Formula & Symmetry & Case & Functional & Remark & Highest Γ-point phonon frequency [1/cm] & experiment \\
\hline
BP (boron phosphide) & P-6m2 & -2% uniaxial strain along [1-100] & DFT (LDA) & without LO-TO splitting & 1022 & unstrained BP (zinc blende, F-43m): highest zone-centre phonon = 794 cm⁻¹ (300 K, Raman scattering) \\
BaB2HfO6 & R-3c & - & DFT-PBEsol & without LO-TO splitting & 1248 & - \\
NbRh2Al3 & P4/mmm & -1% biaxial strain in the (001) plane & DFT-HSE06 & without LO-TO splitting & 417 & - \\
tau-manganese aluminum & P4/mmm & +1% uniaxial strain along [100], other dimensions held & DFT-PBEsol & without LO-TO splitting & 338 & - \\
ordered AlP0.5Sb0.5 & Pmc2_1 & +0.5% biaxial strain in the (001) plane & DFT-PBEsol & without LO-TO splitting & 417 & - \\
Li3H3As2 & Pm & - & PET-OMat-S (machine-learned potential) & without LO-TO splitting & 2060 & - \\
YLu3Zr2P6 & Amm2 & - & PET-OMAD-S (machine-learned potential) & without LO-TO splitting & 339 & - \\
Gd3GaO & Pm-3m & - & DFT-r2SCAN & not the ground state; without LO-TO splitting & 362 & - \\